Crystal; Space group; Case; Method; Remark; Result; expt.
GeClI; Pnma; on the lattice of SnClI; r²SCAN+rVV10; doubtful; mh* (harmonic average over directions) 0.940 m_e; -
Al4GaNP4; Imm2; -2% [001] uniaxial strain; GFN1-xTB (tight binding); -; cell volume per atom 19.6 Å3/atom; -
aluminium tetraoxycarbide (Al4CO4); Cmc21; -; PET-OMat-S+D3(BJ) (machine-learned potential); -; cell volume per atom 12.4 Å3/atom; volume = 12.46 Å³/atom (diffraction)
BaSr2Hg4; Immm; ε_biax = -1.5% in the (001) plane; PET-OMat-S (machine-learned potential); -; cell volume per atom 34.1 Å3/atom; -
MnPt5Co6; Cmmm; -; PET-OMat-S (machine-learned potential); -; enthalpy of formation -0.09 eV atom⁻¹; -
In2Cu2BiSb; P-4m2; 4 GPa; DFT-r2SCAN; -; computed E_gap 0.00 eV; -
Bi4SiS4; Cc; -; PET-OMat-S (machine-learned potential); -; cell volume per atom 30.6 Å3/atom; -
Ca2TeSe2; I4/mmm; -; DFT-r2SCAN; -; enthalpy of formation -1.61 eV atom⁻¹; -
ZnSbP; R3m; on the lattice of HgSbP; TASK; -; "average DOS within approximately ±0.2 eV of the Fermi level 0.355 states/eV per atom; avg. Fermi velocity vF 7.455 10⁵ m/s"; -
Hf2Nb2B3; C2/m; -; PET-MAD-S 1.6 (machine-learned potential); -; bulk modulus B0 159 GPa; -
SrAu4Sb4; I4/m; -; PET-MAD-S 1.6 (machine-learned potential); -; "elastic tensor component C11 78.42 GPa; elastic tensor component C12 40.67 GPa; elastic tensor component C13 35.47 GPa; elastic tensor component C33 98.40 GPa; elastic tensor component C44 8.73 GPa"; -
TiPt2Se3Te3; P31m; -; HSE06+D3(BJ); doubtful: it includes the strain energy of another functional's geometry; enthalpy of formation -0.56 eV atom⁻¹; -
InAl3P2Sb2; Cmm2; -; SG4; -; conduction-band effective mass 0.19 m_e; -
Mg2CdHgTe4; I-4; ε_biax = -3% in the (001) plane; DFT-HSE06; -; computed E_gap 1.91 eV; -
Pt4AuNi5; P4/mmm; spin-restricted; DFT-r2SCAN; -; cell volume per atom 13.1 Å3/atom; -
V4Al23; P63/mmc; -; DFT-r2SCAN; -; "cell length a 7.623 Å; length of lattice vector c 16.91 Å; ρ 3.216 g cm⁻³; mean NN distance 2.648 Å"; a = 7.693, c = 17.04 Å (V4Al23 type), density = 3.134 g/cm³ (X-ray)
Pd4Ag5; Immm; -; MACE-MPA-0 (machine-learned potential); -; cell volume per atom 16.8 Å3/atom; -
V3As2; P4/m; -; SevenNet-l3i5 (machine-learned potential); -; enthalpy of formation -0.47 eV atom⁻¹; -
ScPtCuSn; F-43m; -; OFR2; doubtful: it includes the strain energy of another functional's geometry; enthalpy of formation -0.68 eV atom⁻¹; -
Ti2MnPt2CuGa2; P-4m2; -; MACE-MPA-0 (machine-learned potential); -; bulk modulus B0 149 GPa; -
Zr4Au; C2/m; -; DFT-PBEsol; -; enthalpy of formation -0.24 eV atom⁻¹; -
Ca2LaInCu2Se6; Pm; -; DFT-r2SCAN; -; enthalpy of formation -1.38 eV atom⁻¹; -
C3H5F5NNb; Pna21; -; HISS; -; computed minimum direct energy gap 6.941 eV; -
ZrTi7N4; Amm2; -; DFT-PBEsol; -; average DOS within approximately ±0.4 eV of the Fermi level 0.517 states/eV per atom; -
TiMn2Ga; P4/mmm; -; MACE-MPA-0 (machine-learned potential); -; "elastic tensor component C44 99.60 GPa; ν (Hill average) 0.284; polycrystalline longitudinal sound velocity 5.348 km/s; vt (polycrystal) 2.937 km/s; Debye temperature derived from elastic moduli 409.8 K"; -
AgHgPS4; I-4; -; DFT-HSE06; -; "computed minimum direct energy gap 2.885 eV; mh* (harmonic average over directions) 0.665 m_e"; AgHgPS4 (Pc): band gap = 2.63 eV (optical band gap)
La2Sc4As2S; Cm; -; DFT-r2SCAN; -; "smallest first-neighbour distance of scandium 2.534 Å; longest center-to-vertex distance in the Sc coordination polyhedron 3.011 Å"; -
Hf4PdPtNi2Si4; Pm; -; DFT-PBEsol; -; mh* (harmonic average over directions) 0.710 m_e; -
CaF2-type cobalt disilicide; -; -; GFN1-xTB (tight binding); -; cell volume per atom 13.7 Å3/atom; volume = 12.87 Å³/atom (diffraction)
SrPt2O6; P-31m; -; PET-OMat-S (machine-learned potential); -; lowest ω_opt(Γ) (< 0 if imaginary) 111.8 cm-1; -
KCd2Ge2As3; R-3m; -; MACE-MPA-0 (machine-learned potential); without LO-TO splitting; maximum zone-center phonon frequency (no LO-TO splitting) 177 cm-1; -
Ti8SiC3; R-3m; ε_biax = +2.4% in the (10-10) plane; DFT-PBEsol; -; "average DOS within approximately ±0.4 eV of the Fermi level 0.732 states/eV per atom; ΔE vs. the undeformed cell 10.16 meV atom⁻¹; ⟨σ∥⟩ (tension positive) 4.610 GPa"; -